Computed values

* La2AlNiO6 [P4/mmm], -0.5% biaxial strain in the (001) plane: PBEsol magnetic moment 0.02 μ_B/atom
* LaFeO3 (lanthanum iron oxide) [Imma]: PBEsol magnetic moment 0.58 μ_B/atom; vs measured: LaFeO3 (orthorhombic perovskite, Pnma): saturation moment per atom 0.0088 μB (single crystal, in a saturating field, weak ferromagnetic moment of canted antiferromagnet, bulk)
* HfCo2Al2 [Pbcm]: PBE magnetic moment 0.00 μ_B/atom
* MgCuO2 [Cm]: rev-vdW-DF2 magnetic moment 0.25 μ_B/atom
* NbCrN2 [P4/mmm], under uniaxial strain of +1.5% in the [100] direction: PBEsol magnetic moment 0.59 μ_B/atom
* Na4Ti3V2O12 [P-3]: r2SCAN magnetic moment 0.10 μ_B/atom
* NiFe [Pm-3m], in the NiZn lattice: PBEsol magnetic moment 1.76 μ_B/atom; vs measured: unstrained Fe0.5Ni0.5 (alloy, Fm-3m): saturation moment per atom 1.65 μB (magnetisation)
* Mn5O8 [C2/m]: TPSS magnetic moment 0.08 μ_B/atom
* eta-Fe5Si3, (0001) plane strained biaxially by -3.6%: PBE magnetic moment 0.79 μ_B/atom; vs measured: unstrained Fe5Si3 (D8_8 (Mn5Si3 type), P63/mcm): saturation moment per atom 0.606 μB (0 K)
* Fe3Co2Ni [P4/mmm], (001) plane strained biaxially by +3%: r2SCAN magnetic moment 2.24 μ_B/atom
* Cr2MnAl3O9 [P21]: r2SCAN magnetic moment 0.27 μ_B/atom
* FeO (iron monoxide) [Fm-3m], NaCl-type starting structure: PBE magnetic moment 2.00 μ_B/atom
* MnZnS2 [Cm]: RPBE magnetic moment 0.00 μ_B/atom
* CoFe3B4 [Pm]: LDA (VWN) magnetic moment 0.41 μ_B/atom
* rutile VO2 [P42/mnm], +2.25% shear strain between [001] and [110]: LDA magnetic moment 0.31 μ_B/atom
* BaCo3Ir4O12 [Im-3]: r2SCAN magnetic moment 0.25 μ_B/atom